Calculated properties

Compound  Symmetry  Functional  Remark  Formation energy [eV per atom]  measured
Ba$_2$AgNiSb$_2$  P$\bar{6}$m2  hybrid DFT (HSE06)  doubtful: it includes the strain energy of another functional's geometry  -0.77  -
CaPdAl$_2$Ge  I4mm  optB88-vdW  -  -0.72  -
Sr$_3$Sb$_2$P  P$\bar{6}$2m  MACE-MPA-0 (machine-learned potential)  -  -0.99  -
Cr2WCo5  Cmmm  SOGGA  -  0.06  -
Ag$_4$AlGa  Pmc2$_1$  vdW-DF2  doubtful: it includes the strain energy of another functional's geometry  0.11  -
Nb$_3$Pd$_2$  I4/mmm  DFT (r2SCAN)  -  -0.27  -
SrPbZr3O8  Cm  BLYP  doubtful: it includes the strain energy of another functional's geometry  -3.12  -
KAlZr$_2$O$_6$  Pmmm  SevenNet-l3i5+D3(BJ) (machine-learned potential)  -  -2.81  -
ScAuSn  P$\bar{6}$2m  DFT (PBEsol)  -  -0.68  -
MgHgZn$_3$Se$_5$  Imm2  DFT (r2SCAN)  -  -0.83  -
SrPbO3  Imma  DFT-LDA  doubtful: it includes the strain energy of another functional's geometry  -2.11  SrPbO3 (Pnma): formation enthalpy = -949.4 kJ/mol (powder, 298.15 K, isoperibol solution calorimetry in 6M HCl)
Cs2AgIrCl6  Fm-3m  DFT (r2SCAN)  -  -1.35  -